[DFT-LDA] alpha-quartz BeF2 [P3_121]: calculated electronic band gap = 8.16 eV
[DFT (PBE)] Ba3O8Sn2Sr [Amm2]: effective mass of electrons = 0.38 m_0
[PET-OMat-S (machine-learned potential)] Se2SnSr [R-3m]: formation enthalpy = -1.21 eV/atom
[GFN1-xTB (tight binding)] brookite TiO2 [Pbca], -1.5% biaxial strain in the (100) plane: E_strain = 3.006 meV atom⁻¹, half-trace of the in-plane stress tensor (compression negative) = -3.444 GPa
[PET-OMAD-S (machine-learned potential)] BiNa3Se3 [P2_13]: GH = 12.43 GPa, E_Hill = 31.42 GPa, elastic constant C11 = 42.41 GPa, elastic constant C12 = 12.05 GPa, elastic constant C44 = 10.88 GPa, Poisson's ratio νH in the Hill approximation = 0.264
[PET-OMat-S (machine-learned potential)] alpha-quartz O2Si (remark: without LO-TO splitting): maximum zone-center phonon frequency (no LO-TO splitting) = 1134 cm⁻¹; vs lab value: highest zone-centre phonon = 1157 cm⁻¹ (1.5 K, infrared reflectivity fit)
[DFT (PBEsol)] CuLa2Mg [P4/mmm]: mean density of states in a window of roughly ±0.2 eV centred on EF = 1.157 states/eV per atom, average vF = 2.910 10⁵ m/s
[PET-OMat-S (machine-learned potential)] Ni3Pd [P-6m2]: V/N = 12.1 Å³/atom
[DFT (PBE)] Cs2Pb2Cl3IBr2 [Pmm2], +2% biaxial strain in the (001) plane: effective mass of electrons = 0.22 m_0
[PET-MAD-S 1.6 (machine-learned potential)] AlGaInN3 [P3m1]: formation enthalpy = -0.73 eV/atom
[B3LYP] MoNa2O4 [Cmcm]: calculated electronic band gap = 6.16 eV; vs lab value: MoNa2O4 (Fd-3m): optical gap = 4.57 eV (absorption edge from [F(R)hv]^2 plot, UV-Vis diffuse reflectance)
[PET-MAD-S 1.6 (machine-learned potential)] B-O5Ta2 [C2/c], (010) in-plane biaxial strain of +2.25%, no out-of-plane cell relaxation: E_strain = 12.00 meV atom⁻¹, half-trace of the in-plane stress tensor (compression negative) = 6.952 GPa
[SevenNet-0 (machine-learned potential)] RuNiSi4 [R-3m] (remark: without LO-TO splitting): maximum zone-center phonon frequency (no LO-TO splitting) = 263 cm⁻¹
[PET-OMat-S (machine-learned potential)] CuScSe4Zn2 [I-42m]: formation enthalpy = -0.83 eV/atom
[PBE+U] Mn3O6Rb5 [I-42d]: V/N = 21.4 Å³/atom
[DFT (PBEsol)] Co2Fe3 [Fmmm], (001) biaxial strain, ε = +0.75%: magnetic moment = 2.14 μB/atom